First-principles data

wurtzite GaN (P63mc) / CHGNet 0.3.0 (machine-learned potential) / bulk modulus B: 232 GPa [measured: bulk modulus 187 GPa (wurtzite, bulk material, high-pressure X-ray diffraction)]
Ba2CoMnO6 (P4/mmm) / SevenNet-0 (machine-learned potential) / bulk modulus B: 115 GPa
Al2GaN2P (P21) / PET-OMat-S (machine-learned potential) / bulk modulus B: 135 GPa
B2 NiAl (Pm-3m) / PBEsol / bulk modulus B: 173 GPa [measured: bulk modulus 158 GPa]
AlCu2InO4 (C2/m) / SevenNet-l3i5 (machine-learned potential) / bulk modulus B: 148 GPa
Mg3O5Zn2 (R-3m) / rigid-ion Morse (force field) / bulk modulus B: 177 GPa
Al2Au2HfZr (P-62m) / PET-OMat-S (machine-learned potential) / bulk modulus B: 130 GPa
MoB4 (Immm) / PBEsol / bulk modulus B: 292 GPa